First-principles data

compound & symmetry & system & method & remark & result & lab value \\
\hline
Ti2CS & P63/mmc & at 2.5 GPa & DFT (r2SCAN) & - & DOS within ~0.2 eV of E_F 0.252 states/eV per atom & - \\
GaYScN3 & P3m1 & on the lattice of ScInGaN3 & DFT-PBE & - & average electron effective mass 0.34 m₀ & - \\
alpha-Tl & - & at 0.5 GPa & DFT-PBE & - & mean atomic volume 31.3 Å³/atom & Tl (P63/mmc) at ambient pressure: volume 28.04 Å³/atom (5 K, diffraction) \\
cubic perovskite TaKO3 & - & -2% biaxial strain in the (001) plane & DFT-PBEsol & without LO-TO splitting & highest-frequency Γ mode without LO–TO splitting 612 cm⁻¹ & unstrained TaKO3 (Pm-3m): highest zone-centre phonon 546 cm⁻¹ (single crystal, 300 K, hyper-Raman scattering) \\
NiIrRu2 & P-6m2 & - & DFT (LDA) & - & heat of formation 0.08 eV/atom & - \\
cubic SrF2 & - & +1.5% biaxial strain in the (110) plane, other dimensions held & DFT-PBEsol & - & E_strain 2.762 meV/atom; avg. in-plane stress (+ = tension) 2.354 GPa & - \\
AlBaGeH & P3m1 & - & PBE0@PBE & - & calculated energy gap 1.72 eV & - \\
NaCl-type BaSe & - & +1% biaxial strain in the (001) plane & PET-MAD-S 1.6 (machine-learned potential) & - & E_strain 2.227 meV/atom; avg. in-plane stress (+ = tension) 0.934 GPa & - \\